Relaxed structures from a DFT study of vanadium (V, which isn't a vacancy) on Ga's site in GaSb (F-43m)

They can include metastable forms and reference structures, such as a clean host or a free molecule. Learned potentials proposed many of the starting structures, and made any amorphous part.

A periodic cell (Ga26Sb27V, charge -2, net moment 4 μB), relaxed in DD-RSH-CAM:
54
Lattice="9.157 0 -9.157 0 9.157 -9.157 9.157 9.157 0" pbc="T T T"
Ga 12.199 12.195 -18.258
Ga 15.287 15.269 -18.25
Sb 10.707 10.678 -16.76
Sb 13.727 13.735 -16.792
Sb 16.829 16.803 -16.818
Ga 12.206 9.184 -15.262
Ga 9.211 12.197 -15.269
Ga 18.261 15.267 -15.281
Ga 15.295 18.27 -15.292
Ga 15.246 12.212 -15.249
Ga 12.222 15.254 -15.249
Sb 10.678 7.617 -13.757
Sb 7.631 10.689 -13.756
Sb 13.734 10.669 -13.738
Sb 10.681 13.735 -13.743
Sb 16.786 13.741 -13.733
Sb 13.733 16.823 -13.736
Ga 12.206 6.112 -12.196
Ga 9.159 9.15 -12.226
Ga 15.266 9.187 -12.206
Ga 6.117 12.203 -12.195
Ga 12.223 12.211 -12.225
Ga 18.265 12.209 -12.208
Ga 9.221 15.269 -12.183
Ga 15.248 15.26 -12.222
Ga 12.177 18.271 -12.175
Sb 10.689 4.554 -10.686
Sb 7.631 7.625 -10.683
Sb 13.766 7.619 -10.673
Sb 4.557 10.689 -10.681
Sb 10.688 10.683 -10.688
Sb 16.754 10.702 -10.721
Sb 13.737 13.741 -10.682
Sb 7.632 13.763 -10.682
Sb 10.65 16.805 -10.641
V 9.143 0.093 -9.167
Ga 9.157 6.078 -9.156
Ga 6.087 9.15 -9.155
Ga 12.227 9.15 -9.158
Ga 9.157 12.22 -9.156
Ga 15.264 12.206 -9.207
Ga 12.188 15.268 -9.209
Sb 7.627 4.553 -7.624
Sb 4.555 7.618 -7.633
Sb 10.684 7.624 -7.63
Sb 7.625 10.683 -7.626
Sb 13.758 10.687 -7.631
Sb 10.686 13.756 -7.627
Ga 6.117 6.113 -6.108
Ga 9.156 9.15 -6.087
Ga 12.203 12.199 -6.111
Sb 4.58 4.577 -4.576
Sb 10.682 10.688 -4.557
Sb 7.641 7.62 -4.548

A periodic cell (Ga26Sb27V, charge +2, net moment 2 μB), relaxed in DD-RSH-CAM with forces of up to 0.13 eV/Å left:
54
Lattice="9.157 0 -9.157 0 9.157 -9.157 9.157 9.157 0" pbc="T T T"
Sb 10.661 10.672 -16.813
Sb 13.723 13.702 -16.789
Sb 16.719 16.729 -16.715
Ga 12.203 9.213 -15.269
Ga 15.269 12.227 -15.265
Ga 9.16 6.097 -15.233
Sb 10.688 7.634 -13.742
Sb 7.625 10.689 -13.736
Sb 13.732 10.685 -13.738
Sb 10.682 13.704 -13.749
Sb 16.789 13.709 -13.723
Sb 13.736 16.768 -13.734
Ga 9.162 3.064 -12.199
Ga 6.107 6.109 -12.206
Ga 12.21 6.139 -12.207
Ga 9.149 9.18 -12.218
Ga 15.26 9.211 -12.208
Ga 12.204 12.227 -12.203
Sb 10.689 4.582 -10.687
Sb 7.628 7.62 -10.685
Sb 13.744 7.631 -10.684
Sb 4.583 10.691 -10.69
Sb 10.68 10.663 -10.68
Sb 16.791 10.694 -10.675
Sb 7.635 13.731 -10.682
Sb 13.745 13.708 -10.68
Sb 10.76 16.73 -10.747
Ga 12.194 3.06 -9.157
Ga 9.156 6.123 -9.157
Ga 15.236 6.097 -9.153
Ga 6.098 9.182 -9.163
Ga 9.159 12.229 -9.155
V 9.139 18.187 -9.174
Ga 6.112 3.065 -9.147
Ga 3.082 6.096 -9.147
Ga 12.217 9.179 -9.148
Sb 7.627 4.582 -7.622
Sb 4.575 7.634 -7.623
Sb 10.685 7.617 -7.628
Sb 7.636 10.663 -7.632
Sb 13.732 10.686 -7.62
Sb 10.683 13.73 -7.626
Ga 6.08 0.021 -6.078
Ga 3.055 3.076 -6.098
Ga 9.161 3.058 -6.12
Ga 6.109 6.138 -6.1
Ga 12.209 6.11 -6.105
Ga 9.167 9.179 -6.093
Sb 4.579 4.588 -4.577
Sb 7.631 7.631 -4.566
Sb 10.691 10.686 -4.575
Ga 3.081 0.021 -3.074
Ga 6.106 3.082 -3.054
Ga 9.165 6.099 -3.075

A periodic cell (Ga26Sb27V, net moment 2 μB), relaxed in HSE06:
54
Lattice="9.157 0 -9.157 0 9.157 -9.157 9.157 9.157 0" pbc="T T T"
Sb 10.649 10.673 -16.823
Sb 13.717 13.724 -16.787
Sb 16.737 16.748 -16.735
Ga 12.201 9.201 -15.269
Ga 9.165 12.205 -15.271
Ga 9.16 6.096 -15.239
Sb 10.683 13.723 -13.753
Sb 10.694 7.644 -13.741
Sb 7.638 10.693 -13.726
Sb 13.732 10.703 -13.739
Sb 16.788 13.727 -13.721
Sb 13.734 16.81 -13.736
Ga 9.156 3.054 -12.202
Ga 6.102 6.109 -12.211
Ga 9.156 9.145 -12.208
Ga 15.263 9.201 -12.207
Ga 6.113 12.217 -12.201
Ga 12.204 12.209 -12.205
Sb 10.69 4.585 -10.689
Sb 7.63 7.625 -10.681
Sb 13.743 7.643 -10.692
Sb 4.588 10.693 -10.675
Sb 10.681 10.678 -10.683
Sb 16.809 10.687 -10.66
Sb 7.64 13.749 -10.674
Sb 13.749 13.725 -10.683
Sb 10.738 16.746 -10.733
Ga 12.199 3.048 -9.151
Ga 6.11 3.053 -9.154
Ga 3.074 6.094 -9.151
Ga 9.155 6.092 -9.156
Ga 15.241 6.094 -9.156
Ga 6.103 9.144 -9.155
Ga 12.208 9.145 -9.158
Ga 9.156 12.201 -9.157
V 9.144 18.19 -9.169
Sb 7.623 4.584 -7.62
Sb 4.571 7.642 -7.618
Sb 10.678 7.625 -7.633
Sb 7.628 10.678 -7.632
Sb 13.724 10.69 -7.638
Sb 10.672 13.746 -7.64
Ga 6.095 0.038 -6.093
Ga 6.1 6.109 -6.096
Ga 12.211 6.109 -6.103
Ga 9.154 9.145 -6.105
Ga 6.109 12.209 -6.108
Ga 12.2 12.214 -6.111
Sb 4.576 4.573 -4.578
Sb 7.62 7.643 -4.569
Sb 10.673 10.689 -4.587
Ga 3.063 0.038 -3.061
Ga 3.058 6.11 -3.055
Ga 9.161 6.093 -3.074

A periodic cell (Ga26Sb27V, charge -1, net moment 3 μB), relaxed in DD-RSH-CAM:
54
Lattice="9.157 0 -9.157 0 9.157 -9.157 9.157 9.157 0" pbc="T T T"
Ga 15.241 15.244 -18.297
V 9.215 9.211 -18.234
Sb 13.725 13.727 -16.795
Sb 16.758 16.759 -16.814
Sb 10.78 10.75 -16.69
Ga 9.17 12.216 -15.252
Ga 15.257 12.21 -15.256
Ga 12.21 15.252 -15.26
Ga 18.267 15.265 -15.271
Ga 15.268 18.281 -15.277
Sb 7.626 10.68 -13.751
Sb 10.667 7.627 -13.75
Sb 13.736 10.678 -13.733
Sb 10.674 13.733 -13.74
Sb 16.796 13.725 -13.723
Sb 13.732 16.794 -13.732
Ga 12.199 6.112 -12.207
Ga 9.158 9.159 -12.214
Ga 15.25 9.175 -12.221
Ga 6.113 12.209 -12.208
Ga 12.214 12.211 -12.215
Ga 18.277 12.177 -12.193
Ga 9.181 15.255 -12.219
Ga 15.26 15.252 -12.208
Ga 12.189 18.284 -12.196
Sb 10.675 4.563 -10.692
Sb 7.633 7.632 -10.682
Sb 13.739 7.631 -10.684
Sb 16.768 10.642 -10.699
Sb 4.568 10.682 -10.692
Sb 10.683 10.69 -10.681
Sb 13.742 13.727 -10.673
Sb 7.628 13.751 -10.687
Sb 10.654 16.774 -10.695
Ga 9.159 6.09 -9.156
Ga 6.101 9.159 -9.157
Ga 12.217 9.159 -9.153
Ga 9.159 12.223 -9.155
Ga 15.275 12.18 -9.194
Ga 12.197 15.27 -9.2
Ga 3.061 12.212 -9.149
Sb 7.624 4.563 -7.639
Sb 4.568 7.626 -7.644
Sb 10.681 7.631 -7.632
Sb 7.633 10.689 -7.631
Sb 13.743 10.693 -7.626
Sb 10.683 13.76 -7.63
Ga 3.048 3.064 -6.109
Ga 6.112 6.112 -6.114
Ga 3.079 9.155 -6.08
Ga 9.161 9.159 -6.095
Sb 4.581 4.592 -4.578
Sb 7.631 7.632 -4.571
Sb 10.687 10.693 -4.569

A periodic cell (Ga26Sb27V, net moment 2 μB), relaxed in r2SCAN+rVV10:
54
Lattice="9.157 0 -9.157 0 9.157 -9.157 9.157 9.157 0" pbc="T T T"
Sb 10.64 10.67 -16.834
Sb 13.715 13.721 -16.785
Sb 16.743 16.756 -16.741
Ga 12.197 9.2 -15.273
Ga 9.157 6.096 -15.24
Sb 10.686 13.72 -13.757
Sb 10.69 7.642 -13.741
Sb 7.633 10.691 -13.727
Sb 13.732 10.7 -13.738
Sb 16.784 13.725 -13.72
Sb 13.732 16.81 -13.734
Ga 9.155 3.057 -12.202
Ga 6.102 6.112 -12.211
Ga 9.156 9.147 -12.21
Ga 15.266 9.198 -12.202
Ga 6.113 12.22 -12.199
Ga 12.205 12.207 -12.205
Sb 10.688 4.588 -10.689
Sb 7.63 7.628 -10.682
Sb 13.741 7.641 -10.689
Sb 4.589 10.691 -10.678
Sb 10.68 10.678 -10.682
Sb 13.753 13.722 -10.686
Sb 7.641 13.751 -10.672
Sb 10.734 16.752 -10.728
Sb 16.819 10.681 -10.649
Ga 6.11 3.053 -9.152
Ga 12.2 3.05 -9.155
Ga 3.075 6.093 -9.155
Ga 9.155 6.097 -9.155
Ga 15.242 6.095 -9.152
Ga 6.102 9.145 -9.155
Ga 12.209 9.148 -9.156
Ga 9.156 12.202 -9.156
V 9.147 18.187 -9.17
Sb 7.623 4.586 -7.622
Sb 4.571 7.639 -7.62
Sb 10.68 7.627 -7.632
Sb 7.629 10.678 -7.633
Sb 13.725 10.689 -7.633
Sb 10.671 13.748 -7.641
Ga 6.095 0.032 -6.093
Ga 9.162 3.048 -6.114
Ga 6.1 6.11 -6.095
Ga 12.212 6.111 -6.102
Ga 9.154 9.146 -6.104
Ga 6.109 12.207 -6.108
Ga 12.199 12.218 -6.11
Sb 4.576 4.574 -4.579
Sb 7.624 7.64 -4.569
Sb 10.673 10.69 -4.587
Ga 3.061 0.037 -3.061
Ga 3.058 6.111 -3.056
Ga 9.166 6.092 -3.074

A periodic cell (Ga26Sb27V, charge -1, net moment 3 μB), relaxed in r2SCAN+rVV10:
54
Lattice="9.157 0 -9.157 0 9.157 -9.157 9.157 9.157 0" pbc="T T T"
V 9.202 9.219 -18.286
Ga 12.209 12.202 -18.289
Ga 15.261 15.264 -18.289
Sb 13.732 13.731 -16.796
Sb 16.801 16.801 -16.833
Sb 10.745 10.692 -16.721
Ga 9.18 12.203 -15.26
Ga 15.256 12.21 -15.258
Ga 12.211 15.249 -15.263
Ga 18.28 15.28 -15.276
Ga 15.276 18.291 -15.28
Ga 12.235 9.161 -15.236
Sb 10.679 7.628 -13.743
Sb 7.629 10.684 -13.747
Sb 13.735 10.682 -13.736
Sb 10.678 13.73 -13.743
Sb 16.797 13.73 -13.736
Sb 13.736 16.791 -13.738
Ga 12.202 6.107 -12.199
Ga 9.158 9.157 -12.215
Ga 15.244 9.174 -12.228
Ga 6.11 12.211 -12.203
Ga 12.212 12.209 -12.216
Ga 18.28 12.186 -12.197
Ga 9.184 15.258 -12.215
Ga 15.264 15.25 -12.211
Ga 12.194 18.292 -12.198
Sb 10.675 4.559 -10.682
Sb 7.631 7.632 -10.683
Sb 13.743 7.631 -10.683
Sb 16.771 10.629 -10.703
Sb 4.568 10.684 -10.684
Sb 10.681 10.686 -10.682
Sb 13.741 13.727 -10.677
Sb 7.628 13.753 -10.687
Sb 10.646 16.789 -10.678
Ga 9.157 6.093 -9.156
Ga 6.099 9.157 -9.156
Ga 12.217 9.156 -9.156
Ga 9.158 12.223 -9.157
Ga 15.276 12.183 -9.19
Ga 12.2 15.272 -9.189
Sb 7.632 4.559 -7.638
Sb 4.572 7.626 -7.635
Sb 10.681 7.631 -7.632
Sb 7.632 10.687 -7.633
Sb 13.745 10.688 -7.632
Sb 10.684 13.755 -7.63
Ga 6.115 6.106 -6.11
Ga 9.158 9.157 -6.096
Ga 12.206 12.216 -6.11
Sb 4.578 4.586 -4.578
Sb 7.632 7.63 -4.57
Sb 10.684 10.691 -4.572
